Computed values

compound; space group; theory; volume [Å³ per atom]; expt.
CrWMn2Rh12; I4/mmm; r2SCAN; 13.8; -
K₂SnBr₄; #12; PBEsol; 34.3; -
SrZrPI; #160; PBEsol; 26.3; -
PbZnSeTe; P2/m; PBEsol; 25.4; -
BaCaSnAsP; Cmc21; HSE06; 29.5; -
Ta₅Mo₄Co; #123; MACE-MPA-0 (machine-learned potential); 16.4; -
PdAuCu₃; #15; PBEsol; 13.2; -
Ta₃GaN; #63; HSE06; 14.2; -
Ba₂EuCu₆Al₃; #12; PET-OMat-S (machine-learned potential); 22.1; -
BaCa₂MgSn₂O₈; #147; HSE06; 14.6; -
KNaTl₂Cl₈; #82; r2SCAN; 28.5; -
HgS; #136; PET-OMAD-S (machine-learned potential); 26.6; HgS (F-43m): volume = 25.05 Å³/atom (diffraction)
NbO; Pm-3m; MACE-MPA-0 (machine-learned potential); 12.8; volume = 12.44 Å³/atom (diffraction)
Pd4Cd3Ag2; Immm; PBEsol; 16.4; -
MgCd3SSe3; P1; HSE06; 27.4; -
EuZn₂Ga₂; #129; r2SCAN; 19.2; -
ZnV2O6; Amm2; PBEsol+U; 15.1; ZnV2O6 (C2): volume = 11.07 Å³/atom (diffraction)
SiSe; #36; PET-OMAD-S+D3(BJ) (machine-learned potential); 22.3; -
Ni₃Co₂Pt; #6; PBEsol; 11.3; -
K3RbCdP2; R3m; PBEsol; 36.2; -
Mo2Mn2VCo; C2/m; AM05; 12.3; -
TiIrPt; P63/mmc; MACE-MPA-0 (machine-learned potential); 15.1; -
Ca2Pd4InSn; P-3m1; r2SCAN+SOC; 20.6; -
HfZrSi₂C₄; #156; PET-OMat-S (machine-learned potential); 13.4; -